Calculated properties

crystal  space group  system  functional  remark  result  lab value
TiTaMo2Si8  C222  -  WC  -  mean density of states in a window of roughly ±0.4 eV centred on EF 0.371 states/eV per atom  -
layered hexagonal aluminium nitride  -  O substituting for N, 1 out of 24  vdW-DF2  -  theoretical largest spacing between adjacent energy levels near the Fermi level 3.926 eV; theoretical HOMO-LUMO energy gap ΔEHL 0.000 eV  undoped AlN (hexagonal): band gap = 6.2 eV (300 K, direct)
LiCl (lithium chloride)  -  film with its surfaces parallel to the (10-10) planes, ≈14 Å thick, Cl → Br substitution at the outermost Cl sites  revPBE+D3(BJ)  -  CBM depth below vacuum 1.44 eV  -
YScInN3  Imm2  -  PET-OMAD-S (machine-learned potential)  without LO-TO splitting  highest phonon wavenumber at q = 0 (without LO–TO splitting) 534 1/cm  -
MgPbCSe  R3m  (11-20) surface, 5.9 Å film  PBE  doubtful: the cells may differ in a second way, such as a distortion that only some of them made, so their differences needn't come from the stated change  CBM depth below vacuum 3.85 eV  -
M'-type yttrium orthotantalate  -  neutral H at an interstitial site, 24 atoms per supercell  PBEsol  doubtful  total spin magnetic moment of the cell 0.993 μ_B; maximum local spin moment 0.391 μ_B  -
YRu2Si2  I4/mmm  -  PET-OMat-S (machine-learned potential)  -  E_f -0.90 eV/atom  -
Rh2NiPtPb8  P422  -  PET-OMat-S (machine-learned potential)  -  S-wave velocity of the polycrystalline material 1.268 km/s; elastic-constant Debye temperature TD 149.2 K  -
ordered W0.5Mo0.5Te2  C2/m  -  PBEsol  doubtful: it includes the strain energy of another functional's geometry  E_f -0.10 eV/atom  -
rhombohedral elemental bismuth(11-20)  -  13.7 Å thick film  PBE  -  theoretical electronic band gap 0.00 eV  bulk Bi (R-3m): smallest direct gap = 0.01 eV (0 K, L-point gap of a semimetal, indirect band overlap)
Al3GaP3As  Amm2  -  GFN1-xTB (tight binding)  -  ΔE_mix vs. Amm2 Ga4P3As and Amm2 Al4P3As -31.80 meV atom⁻¹  -
In2Ga3As5  C2  (100) surface, 9.2 Å film  PBEsol  -  IP 4.69 eV  -
r-boron nitride  R3m  two-dimensional crystal, 2 layers thick  LDA (VWN)  -  directionally averaged hole effective mass (harmonic mean) 1.291 m₀  -
Ba2SrTi3O9  P4mm  neutral O vacancy (site 2 of 6), 30-atom cell, from the pure elements  PBE  -  ΔEf 5.14 eV  -
BiSb  R3m  (11-20) surface, 6.7 Å film  PBE  -  CBM depth below vacuum 4.33 eV  -
HfZr4C2N3  Cm  O substituting for C (next to 2 Hf and 4 Zr), 1 out of 6  PBEsol  doubtful: it includes the strain energy of another functional's geometry  substitutional energy -3.37 eV  -
ordered PtS0.25Se1.75  -  Fe substituting for Pt (site 1 of 3) in a sheet, 1 out of 8  PBEsol  -  total spin magnetic moment of the cell 1.999 μ_B; maximum local spin moment 1.829 μ_B  -
Na3CaYSe4  P-43m  La substituting for Y, 1 in 4  HSE06  -  theoretical largest spacing between adjacent energy levels near the Fermi level 3.553 eV; theoretical HOMO-LUMO energy gap ΔEHL 3.553 eV  -
ordered Hf0.5Zr0.5O2  I41/a  neutral Zr-on-Hf antisite defect, 24 atoms per supercell, pure elements as reference  PET-OMat-S (machine-learned potential)  -  ΔEf 0.27 eV  -
W2Mo2S5Se3  P3m1  -  PBE+D3(BJ)  -  unit cell dimension a 3.197 Å; unit cell dimension c 24.65 Å  -
Cs2ZrPAs  Immm  -  RPBE  -  theoretical electronic band gap 0.00 eV  -
LiGa3(1 1 1)  Pm-3m  9.3 Å thick film  PBE  -  γ_surf 0.49 J m⁻²  -
LaGe2TaO8  I-4m2  -  r2SCAN+D3(BJ)-ATM  -  E_f -2.51 eV/atom  -
CoSbS (cobalt sulfoantimonide)  P213  (0 0 1)-oriented surface, 11.7 Å thick film  LAK  -  theoretical electronic band gap 0.50 eV  CoSbS (Pbca): optical gap = 0.62 eV (roughly, below 200 K, by extrapolating the optical absorption edge, on a single crystal)
ZnV2O6 (zinc metavanadate)  C2  neutral O vacancy (site 2 of 3), 36 atoms per supercell, pure elements as reference  vdW-DF2  doubtful: it includes the strain energy of another functional's geometry  ΔEf 4.15 eV  -
GdYN2(1 1 0)  P4/mmm  7.3 Å thick film  PBEsol  -  work function 2.89 eV  -
Pb2HfTiO6  I4mm  Bi substituting for Pb, doped with 12.5% bismuth  r2SCAN  doubtful: the moment doesn't fit the electron count, so bands are partly filled on this k-mesh  total spin magnetic moment of the cell 0.704 μ_B; maximum local spin moment 0.223 μ_B  -
BiSbSeTe2  C2/m  two-dimensional crystal, 2 layers thick  PBE+D3(BJ)  -  energy of cleavage 0.44 J m⁻²  -
tetragonal plumbous oxide  -  neutral Pb vacancy, O-rich chemical potentials, 32 atoms per supercell, biaxial ε∥ = -1.5% in (001)  LDA  -  ΔEf 1.48 eV  -
ordered AlP0.375As0.625  Cm  neutral Al vacancy (site 1 of 8), 32 atoms per supercell  PBE  -  mean radial displacement of the defect's first coordination shell (positive outward) -0.034 Å; greatest distance moved by any host atom 0.104 Å  -
ordered Mg0.6Zn0.4O(1 0 0)  C2/m  12.9 Å thick film  PBEsol  -  work function 5.14 eV  -
Rh2O3(II)-type indium sesquioxide(0 1 0)  -  5.5 Å thick film  r2SCAN  -  γ_surf 1.50 J m⁻²  -